SnSi<sub>2</sub> (I4<sub>1</sub>/amd), +1.6% biaxial strain in the (110) plane; PBEsol on HSE06 bands+SOC; electron mobility at 300 K (mean over directions): 1620 cm²/(V s); electron mobility at 300 K (in the strained plane, on average): 1668 cm²/(V s); electron mobility at 300 K (normal to the strained plane): 1526 cm²/(V s); hole mobility at 300 K (mean over directions): 6314 cm²/(V s); hole mobility at 300 K (in the strained plane, on average): 5734 cm²/(V s); hole mobility at 300 K (normal to the strained plane): 7474 cm²/(V s)
Ti<sub>4</sub>WV<sub>3</sub>C<sub>4</sub> (R3m); rev-vdW-DF2; density of states within about 0.4 eV of the Fermi level: 0.846 states/eV per atom
alpha-Rb2Te (Pnma); WC (remark: doubtful: it includes the strain energy of another functional's geometry); energy of formation: -0.98 eV/atom
ZrTi<sub>2</sub>Se<sub>6</sub> (P-3m1), -3.6% uniaxial strain along [1-100]; r²SCAN+D3(BJ); mean transverse strain: 0.823 %
InAu<sub>2</sub>Sb (Pm); HSEsol+SOC (remark: doubtful: it relaxed to a cell whose proportions differ from the given one's by over 8%); density of states within about 0.2 eV of the Fermi level: 0.331 states/eV per atom; mean Fermi velocity: 10.02 10⁵ m/s
rhombohedral BaTiO<sub>3</sub> (R3m), +2.4% biaxial strain in the (0001) plane, other dimensions held; r²SCAN+rVV10; energy relative to the unstrained cell: 14.96 meV/atom; mean in-plane stress, positive in tension: 7.255 GPa
Sr<sub>4</sub>CdHgP<sub>2</sub>As<sub>2</sub> (Pm); DFT-PBEsol; shear modulus (Hill average): 15.55 GPa; Young's modulus (Hill average): 40.81 GPa; Poisson's ratio (Hill average): 0.312; longitudinal speed of sound in a polycrystal: 3.360 km/s; transverse speed of sound in a polycrystal: 1.754 km/s; elastic Debye temperature: 190.7 K
GeSiC (Imm2); DFT-HSE06 (remark: doubtful); computed smallest direct gap: 0.349 eV
ZnSi (R-3m), on the lattice of ZnAl; DFT (LDA); computed band gap: 0.00 eV
V2WRh (P4/mmm); OFR2; density of states within about 0.2 eV of the Fermi level: 1.093 states/eV per atom
MgPb<sub>3</sub>S<sub>2</sub>Se<sub>2</sub> (Pmm2); DFT-r2SCAN; mean electron mass: 0.15 m_e
ordered Hf<sub>0.75</sub>Ti<sub>0.25</sub>N (Pmm2); WC; density of states within about 0.2 eV of the Fermi level: 0.296 states/eV per atom
BaZnOS (P6<sub>3</sub>mc); DFT-r2SCAN; computed band gap: 2.88 eV; vs experiment: BaZnOS (Cmcm): band gap 3.9 eV (powder, diffuse reflectance)
β-NaFeO2-type ZnGeN<sub>2</sub>; DFT-PBEsol; lowest optical phonon at the zone centre (negative if imaginary): 126.4 cm⁻¹; mean electronic relative permittivity: 6.057; long-wavelength refractive index (mean over directions): 2.461; vs experiment: ZnGeN2 (Pna21): refractive index 2.34 (film, at 632.8 nm, in the basal plane, TM guided mode, assumed to be n_y)
Rb<sub>4</sub>AuHCl<sub>2</sub> (P2/m); r²SCAN0; computed band gap: 4.29 eV
CdI2-type SiS<sub>2</sub>; DD-RSH-CAM; computed band gap: 2.42 eV